anatase titanium dioxide by DFT (LDA) → volume 11.1 Å3/atom; vs measured: volume = 11.35 Å³/atom (298 K, diffraction)
CsLiZnF₄ (space group P4/mmm, No. 123), at 6 GPa by DFT-PBE → volume 15.0 Å3/atom
GaAlNAs (space group Cm, No. 8), Cm order with 50% unlike pairs by DFT-PBEsol → volume 16.0 Å3/atom
Mo₂AlC MAX phase (space group P6₃/mmc, No. 194) by MACE-MPA-0 (machine-learned potential) → volume 13.3 Å3/atom
HfTaNi₆ (space group P6̄m2, No. 187) by MACE-MPA-0 (machine-learned potential) → volume 12.6 Å3/atom
α-SnO (space group P4/nmm), -1.2% biaxial strain in the (001) plane by optB88-vdW → volume 18.9 Å3/atom; vs measured: unstrained SnO (P4/nmm): volume = 17.48 Å³/atom (diffraction)
Na₂ZnVF₇ (space group Imma, No. 74) by PBE+U → volume 13.5 Å3/atom
SnSi3CGe3 (space group Amm2), -1% uniaxial strain along [010] by DFT-PBE → volume 19.2 Å3/atom
Ag2In2Si (space group Cm), at 4 GPa by PET-MAD-S 1.6 (machine-learned potential) → volume 18.5 Å3/atom
ZrPtS₄ (space group P2/m, No. 10), -2% biaxial strain in the (100) plane by PBE+D3(BJ) → volume 19.2 Å3/atom
Mg₂Cd₂Se₃Te (space group P3m1, No. 156), +3.6% biaxial strain in the (0001) plane by DFT (LDA) → volume 29.4 Å3/atom
Na₂TaNbO₆ (space group R3, No. 146) by DFT-PBEsol → volume 12.9 Å3/atom
HfZrS₄ (space group C2/m, No. 12) by rev-vdW-DF2 → volume 22.2 Å3/atom
PbCaHf₂O₆ (space group P4/mmm, No. 123) by SevenNet-l3i5 (machine-learned potential) → volume 14.1 Å3/atom
MnSe₂ (manganese diselenide) (space group Pa3̄, No. 205) by DFT-PBEsol (remark: not the ground state) → volume 16.2 Å3/atom
CoGe₃Ni₂Si₃ (space group I4̄m2, No. 119) by DFT-PBEsol → volume 13.8 Å3/atom
RuIr₃O₈ (space group R3̄, No. 148), -1.6% biaxial strain in the (0001) plane by DFT-PBE → volume 9.7 Å3/atom
TiNbN₂ (space group P6̄m2, No. 187) by DFT-PBEsol → volume 9.9 Å3/atom
Sc₃Ga₂N₅ (space group C2/m, No. 12), -2.25% biaxial strain in the (001) plane by MACE-MPA-0+D3(BJ) (machine-learned potential) → volume 10.2 Å3/atom
NiAgCu₄ (space group R3̄m, No. 166) by MACE-MPA-0 (machine-learned potential) → volume 15.6 Å3/atom
TiSiO₄ (titanium orthosilicate) (space group P2, No. 3) by MACE-MPA-0 (machine-learned potential) → volume 16.1 Å3/atom
Cr₃InN₄ (space group Pm3̄m, No. 221) by DFT-PBE (remark: not the ground state) → volume 10.3 Å3/atom
TaNbO₅ (space group Pmn2₁, No. 31), -0.5% uniaxial strain along [010] by DFT (LDA) → volume 13.5 Å3/atom
SnGe₂Se₃ (space group Immm, No. 71) by WC → volume 24.1 Å3/atom
In₂Ga₃AlN₆ (space group Pm, No. 6) by DFT-PBE → volume 13.0 Å3/atom
InS (indium monosulfide) (space group Fm3̄m, No. 225), at 1 GPa by revTPSS → volume 22.0 Å3/atom; vs measured: InS (Pnnm) at ambient pressure: volume = 23.29 Å³/atom (diffraction)
Eu₄La₃Pt₄Ni₁₂ (space group I4̄2m, No. 121) by PBE+U → volume 17.9 Å3/atom
ScIn2AlO6 (space group R3), +2.4% biaxial strain in the (0001) plane by DFT-PBEsol → volume 11.6 Å3/atom
CsSnClI₂ (space group P4/mmm, No. 123) by DFT-PBE → volume 44.9 Å3/atom
hexagonal diamond silicon (space group P6₃/mmc, No. 194) by GFN1-xTB (tight binding) → volume 22.0 Å3/atom; vs measured: Si (Fd-3m): volume = 20.02 Å³/atom (298 K, diffraction)
Al₃P₂Sb (space group P3m1, No. 156) by PBE+D3 → volume 23.3 Å3/atom
TiSiC2 (space group P3m1), -0.8% biaxial strain in the (11-20) plane by DFT-PBEsol → volume 11.4 Å3/atom